Computed values

HfO₈SiZr₂ in C222 by MACE-MPA-0+D3(BJ) (machine-learned potential) → wavenumber of the lowest-lying optical phonon at the Brillouin zone centre (negative if imaginary) 68.02 cm⁻¹
In2PAs in R3m by DFT (r2SCAN) → lattice constant a 4.246 Å, unit-cell edge length c 41.62 Å, theoretical density 5.144 g/cm³, mean nearest-neighbour distance 2.585 Å
GaIn₂Sb₃ in P3m1 by DFT (LDA) → bulk elastic modulus 49 GPa
GaN₂Sc in P4/mmm, with the lattice vectors of ScInN₂ by PET-OMAD-S (machine-learned potential) → single-crystal elastic constant C44 128.3 GPa
HfFe6Ge6-type LuMn₆Sn₆, ferromagnetic by DFT-PBE → total magnetic moment per atom 1.0 Bohr magnetons per atom
theophrastite (H₂NiO₂) by LDA+U → V/N 7 A^3/atom; vs experimental value: volume = 7.80 Å³/atom (293 K, diffraction)
Ga₃O₆Sc in Cm, (001)-plane biaxial strain: +1% by DFT-PBEsol → lattice constant a 12.66 Å, b-axis length 3.140 Å, unit-cell edge length c 5.852 Å, theoretical density 5.135 g/cm³, mean nearest-neighbour distance 1.883 Å, shortest bond length from O to its first coordination sphere 1.835 Å
MoO₁₂Re₃ in P4/mmm, with the lattice vectors of W₃MoO₁₂ by DFT (r2SCAN) (remark: doubtful) → average DOS within approximately ±0.4 eV of the Fermi level 0.209 states/eV per atom
O₅SbTa in P1, P1 ordering, 67% unlike pairs by DFT-PBE (remark: doubtful: it includes the strain energy of another functional's geometry) → ΔHf -2.0 eV per atom
TaN in P-62m, -1% biaxial strain in the (0001) plane by DFT (LDA) → V/N 11 A^3/atom; vs experimental value: unstrained TaN (P-62m): volume = 11.34 Å³/atom (diffraction)
CdCl2-type nickel dichloride, (0001)-plane biaxial strain: -1% by DFT (LDA) → theoretical bandgap 0.6 eV; vs experimental value: unstrained NiCl2 (R-3m): band gap = 4.7 eV
CoNiAl in Cm, -2% biaxial strain in the (001) plane by DFT-PBE → maximum first-shell Co–neighbour separation r_max 3.186 Å, out-of-plane strain normal to (001) 2.315 %
BrCl₄Li₅ in R-3m by r2SCAN+D4 → effective mass of electrons 0.49 mₑ
B1 lithium chloride, (001)-plane biaxial strain: -2% by DFT (r2SCAN) → directionally averaged hole effective mass (harmonic mean) 1.110 mₑ, energy relative to the unstrained structure 3.043 meV per atom, ⟨σ∥⟩ (tension positive) -1.533 GPa
CrMoSi₂ in P2₁ by vdW-DF → theoretical bandgap 0.0 eV
LaOs₃Si₂ in P6/mmm by WC (remark: doubtful) → average DOS within approximately ±0.2 eV of the Fermi level 0.905 states/eV per atom